HSE run on V2MoRe in F-43m, on the lattice of V2MoCr (remark: without LO-TO splitting) finished: top optical phonon = 354 cm⁻¹
r²SCAN run on Ti6O in P-31m, +2% biaxial strain in the (11-20) plane (remark: without LO-TO splitting) finished: top optical phonon = 501 cm⁻¹
PET-OMat-S (machine-learned potential) run on SrNi2Cu3 in P6/mmm (remark: without LO-TO splitting) finished: top optical phonon = 258 cm⁻¹
r²SCAN run on MgAu2SiSe4 in I-42m (remark: without LO-TO splitting) finished: top optical phonon = 391 cm⁻¹
r²SCAN run on Y2ScPt6Pd3 in C2/m, -1.5% biaxial strain parallel to (010) (remark: without LO-TO splitting) finished: top optical phonon = 232 cm⁻¹
r²SCAN run on BaCa in Cmmm, at the lattice parameters of BaSr (remark: without LO-TO splitting) finished: top optical phonon = 93 cm⁻¹
GGA-PBEsol run on Cu2MgGeTe4 in I-4 (remark: without LO-TO splitting) finished: top optical phonon = 260 cm⁻¹
HSE run on Zr3C2N in P-3m1 (remark: without LO-TO splitting) finished: top optical phonon = 648 cm⁻¹
r²SCAN run on NbSiP in P4/nmm, +3% shear strain between [001] and [110] (remark: without LO-TO splitting) finished: top optical phonon = 458 cm⁻¹
r2SCAN+D3(BJ)-ATM run on SrCaOTe in P63mc (remark: without LO-TO splitting) finished: top optical phonon = 561 cm⁻¹
GGA-PBEsol run on rhombohedral BaBiO3 in R-3, +1.5% biaxial strain parallel to (11-20) (remark: doubtful: the cells may differ in a second way, such as a distortion that only some of them made, so their differences needn't come from the stated change; without LO-TO splitting) finished: top optical phonon = 473 cm⁻¹ [expt.: unstrained BaBiO3 (monoclinic distorted perovskite, C2/m): highest zone-centre phonon 570 cm⁻¹ (Raman scattering)]
PET-OMat-S (machine-learned potential) run on AgSbS in C2/m (remark: without LO-TO splitting) finished: top optical phonon = 284 cm⁻¹
PET-OMAD-S (machine-learned potential) run on Ti2VCN2 in I4/mmm (remark: without LO-TO splitting) finished: top optical phonon = 710 cm⁻¹
HSE12 run on Ba3In2O6 in I4/mmm (remark: without LO-TO splitting) finished: top optical phonon = 585 cm⁻¹
GGA-PBEsol run on Ba2IrZnN in P4/mmm, uniaxial strain ε = +2% along [110] (remark: without LO-TO splitting) finished: top optical phonon = 824 cm⁻¹
r2SCAN+D3(BJ)-ATM run on pyrochlore Lu2Ti2O7, +1% biaxial strain parallel to (001) (remark: without LO-TO splitting) finished: top optical phonon = 801 cm⁻¹